Computed values

We ran DFT (r2SCAN) on scandium zirconium antimonide (Sc₃ZrSb₂) in P-4m2 and found that its (ρλ)_c is 55.15 10⁻¹⁶ Ω m².

When the Ca-La-Al compound CaLa₂Al₂ in Cmmm is calculated with hybrid DFT (HSE06), the density of states within about 0.2 eV of the Fermi energy is 1.025 states/eV per atom.

When Ga₄Te₃Se in P3m1 is calculated with HSE06+D3, the calculated minimum direct energy gap is 1.098 eV.

When the Mo-W-Au compound MoWAu₈ in Cmmm is calculated with HSE03, the mean atomic volume is 17.0 Å³ per atom.

We ran LDA (VWN) on the Eu-Ti-Ir compound EuTi₂Ir₂ in I4/mmm (on the lattice of CaTi2Ir2) and found that its density of states within about 0.2 eV of the Fermi energy is 1.411 states/eV per atom, its DOS spin polarization near EF is 40.66 % and its maximum site-projected spin moment is 6.627 μB.

When 211 MAX phase V₂AlC (-3% uniaxial strain along [11-20]) is calculated with PBEsol+DMFT, the largest persistent d-electron local moment in the paramagnet is 0.126 μB, the maximum equal-time d-shell moment is 1.783 μB and the quasiparticle mass enhancement factor m*/mb is 1.211.

When vanadium mercury bromide (VHgBr₄) in C2/m is calculated with r2SCAN+D3(BJ) (remark: not the ground state; without LO-TO splitting), the highest-frequency Γ mode without LO–TO splitting is 232 cm-1.

We ran DFT (r2SCAN) on Sr₂Fe₂OS₂Br₂ in I4/mmm and found that its total magnetic moment per atom is 0.87 μ_B/atom.

We ran DFT (LDA) on cadmium arsenide (CdAs₂) in I4₁22 (+1.6% uniaxial strain along [001]) (remark: without LO-TO splitting) and found that its highest-frequency Γ mode without LO–TO splitting is 256 cm-1.

When Ba3PCl3 in Pm-3m is calculated with hybrid DFT (HSE06), the calculated minimum direct energy gap is 1.651 eV.

We ran PET-MAD-S 1.6 (machine-learned potential) on the Ti-Cu compound Ti₃Cu in Pm-3n and found that its frequency of the lowest Γ-point optical mode (negative values denote imaginary frequencies) is 141.6 cm-1.

We ran r2SCAN+D3(BJ) on lithium calcium arsenide (LiCaAs) in P-6m2 and found that its hole eff. mass (directional harmonic avg.) is 0.732 m_0.

We ran DFT-PBEsol on aluminum indium telluride (AlIn₃Te₄) in Pm-3m (remark: doubtful) and found that its density of states within about 0.2 eV of the Fermi energy is 0.371 states/eV per atom.

We ran hybrid DFT (HSE06) on nickel germanide (NiGe) in P2₁3 and found that its mean atomic volume is 12.7 Å³ per atom. In experiments on NiGe (Pnma), the volume is 13.40 Å³/atom (diffraction).

We ran DFT (r2SCAN) on TiPd2Zn in I4/mmm and found that its mean atomic volume is 14.5 Å³ per atom.

We ran DSH on gallium aluminum arsenide (GaAl₂As₃) in Imm2 and found that its calculated minimum direct energy gap is 2.433 eV.

When Zr₃CN in R32 is calculated with SevenNet-0 (machine-learned potential), the polycrystalline shear modulus in the Voigt-Reuss-Hill approximation is 60.32 GPa, the VRH-averaged elastic modulus E is 162.9 GPa, the elastic stiffness coefficient c11 is 265.9 GPa, the elastic stiffness coefficient c12 is 141.8 GPa, the elastic stiffness coefficient c13 is 144.6 GPa and the elastic stiffness coefficient c33 is 241.4 GPa.

We ran mBEEF on Mg₂Sb₂S₄BrCl in Cm and found that its formation energy from the elements is -1.03 eV atom⁻¹.

We ran r2SCAN+rVV10 on WO₂Cl₂ in Pmc2₁ and found that its mean atomic volume is 23.5 Å³ per atom.

We ran DFT-PBEsol on In₃GaN₂As₂ in P3m1 and found that its Debye temperature derived from elastic moduli is 290.6 K.

We ran DFT-PBEsol on the Cu-In compound Cu₃In in Pm-3m and found that its elastic stiffness coefficient c44 is 69.91 GPa, its Poisson's ratio (Hill) is 0.355, its vL (polycrystal) is 4.497 km s⁻¹, its transverse acoustic velocity vT in polycrystalline form is 2.130 km s⁻¹ and its Debye temperature derived from elastic moduli is 298.6 K.

We ran r2SCAN+rVV10 on NiAs-type ScTe in P63/mmc (remark: doubtful: it includes the strain energy of another functional's geometry) and found that its formation energy from the elements is -1.37 eV atom⁻¹.

When silver gallium tin sulfide (AgGaSnS₄) in I-4 is calculated with PET-OMAD-S (machine-learned potential), the elastic stiffness coefficient c44 is 25.07 GPa, the Poisson's ratio (Hill) is 0.275, the vL (polycrystal) is 3.644 km s⁻¹, the transverse acoustic velocity vT in polycrystalline form is 2.031 km s⁻¹ and the Debye temperature derived from elastic moduli is 235.8 K.

We ran DFT (r2SCAN) on MgZn₃S₂Te₂ in Pm (remark: without LO-TO splitting) and found that its highest-frequency Γ mode without LO–TO splitting is 368 cm-1.